CH4N6 (P21/c): calculated and measured properties

Volume
- measured: 9.62 Å³/atom (293 K, diffraction)
- calculated, r2SCAN+rVV10: 8.94 Å³/atom